Formula	Symmetry	Case	Method	Result	measured
Zr2SnSe5	P3m1	-	HSE06	calculated minimum direct band gap 1.04 eV; calculated band gap with SOC 0.27 eV	-
CaVN2	R-3m	-	PBEsol	bulk modulus 193 GPa	-
Na2CoP2O7	P-42_1m	-	r²SCAN+U+rVV10	modulus of elasticity in shear 19 GPa; tensile modulus 52 GPa	-
ordered MgAl2Se3.5S0.5	R3m	-	HSE06	calculated E_gap 2.11 eV	-
Nb3Mo2C	C2/m	-	r2SCAN	formation enthalpy -0.21 eV atom⁻¹	-
PdB3	P4/mmm	-	r2SCAN	formation enthalpy 0.26 eV atom⁻¹	-
La4CuP4O	Cm	-	r²SCAN+rVV10	formation enthalpy -1.82 eV atom⁻¹	-
AgF2	I2_12_12_1	-	r2SCAN	volume per atom 16.1 Å³ per atom	AgF2 (Pbca): volume = 13.80 Å³/atom (diffraction)
Sr5Nb5O17	Pnnm	-	r2SCAN	total magnetic moment per atom 0.00 Bohr magnetons per atom	-
AlO(NO3)	P-1	-	r²SCAN+rVV10	formation enthalpy -1.45 eV atom⁻¹	-
Fe4GaS8	F-43m	(210) surface	r2SCAN	workfunction 5.63 eV	-
Y8Ti5Tc3O28	R-3m	-	r²SCAN+U	volume per atom 11.9 Å³ per atom	-